According to SevenNet-l3i5 (machine-learned potential), As4 Cd2 Ge1 (Pnma) has a formation enthalpy of -0.10 eV atom⁻¹.

According to hybrid DFT (HSE06), Mg7ScRh2Ag6 intermetallic (I4mm) has a formation enthalpy of -0.40 eV atom⁻¹.

According to GW (G₀W₀@r²SCAN), ordered Zr0.5Ti0.5O2 (P-42_1m) has a calculated direct band gap of 4.090 eV. When Zr0.5Ti0.5O2 (alloy, Pbcn) is measured, the band gap is 3.65 eV (diffuse reflectance at room temperature).

At the HSEsol level, the point defect Ga_Si (site 1 of 2) in keatite (SiO2) (1 in 12) shows a calculated widest DOS gap near the Fermi level E_F of 6.424 eV, a cell spin magnetic moment of 1 Bohr magnetons and a maximum local spin moment of 0.161 Bohr magnetons. Experiment gives SiO2 (P3221) an optical gap of 8.5 eV (the onset of absorption, not the exciton's peak, at 80 K, by optical absorption, on a single crystal).